DFT results

Task: estimate the PBE result for Ti3Te4 (C2/m).
Answer: formation energy -0.72 eV/atom

Q: What does HSE06 give for a sheet of SnBiSbSe4?
A: The computed band gap is 0.33 eV.

Q: What does PBEsol give for HfSn2SiO8 (Pmmm)?
A: The density is 7.034 g/cm³, the mean distance to the nearest neighbour is 1.958 Å, the lattice constant a is 3.086 Å, the lattice constant b is 6.580 Å, the lattice constant c is 6.651 Å and the mean distance from Sn to its 6 nearest neighbours is 2.067 Å.

Task: estimate the MACE-MPA-0 (machine-learned potential) result for ordered LiTa0.5Nb0.5O3 (R-3).
Answer: shear modulus (Hill average) 95.42 GPa, Young's modulus (Hill average) 233.7 GPa, elastic constant C11 266.2 GPa, elastic constant C12 56.10 GPa, elastic constant C13 94.56 GPa and elastic constant C33 250.2 GPa

Q: What does r2SCAN+SOC give for a Zn(Pt) center (next to 8 Al, 2 Cu, 1 Ni and 3 Pt) in Pt2NiCuAl4 (C2) (substituted fraction x = 1/8)?
A: The density of states within about 0.4 eV of the Fermi level is 0.279 states/eV per atom.

Q: What does LDA give for a sheet of α-GeSe (Pnma) (3 layers)?
A: The electron affinity is 3.88 eV.
Experimentally, GeSe (Pnma) has an electron affinity of 4.27 eV (ionisation energy less the band gap).

Task: estimate the PET-MAD-S 1.6 (machine-learned potential) result for ordered Ga0.125Al0.875 (R-3m).
Answer: formation energy 0.02 eV/atom

Q: What does PBEsol give for ordered Sc0.6Al0.4N (Immm)?
A: The formation energy is -1.71 eV/atom.

Q: What does PBEsol give for a (001) slab of WMo2Si6 (C222) (6.6 Å thick film)?
A: The surface energy is 2.25 J/m2.

Q: What does optB88-vdW give for HfPtSe2Te2 (P3m1)?
A: The density of states within about 0.4 eV of the Fermi level is 0.172 states/eV per atom.

Task: estimate the MACE-MPA-0 (machine-learned potential) result for LiTiO2 (I41/amd).
Answer: volume 9.1 Å³/atom

Q: What does SevenNet-l3i5 (machine-learned potential) give for ordered Hf0.5Ti0.5O2 (P21/m)?
A: The volume is 11.8 Å³/atom.

Q: What does MACE-MPA-0 (machine-learned potential) give for SnSi3GeC5 (C2221)?
A: The bulk modulus is 179 GPa.

Q: What does HSE06@PBE give for beta-GaSe (P63/mmc)?
A: The computed smallest direct gap is 1.564 eV.
In experiments on it, the smallest direct gap is 1.97 eV (powder, diffuse reflectance).

Q: What does SevenNet-0+D3(BJ) (machine-learned potential) give for a (11-20) slab of KO3Br (R3m) (8.9 Å thick film)?
A: The surface energy is 0.27 J/m2.

Task: estimate the PBEsol result for the (10-10) surface of TiS (P63/mmc) (8.3 Å film).
Answer: work function 3.95 eV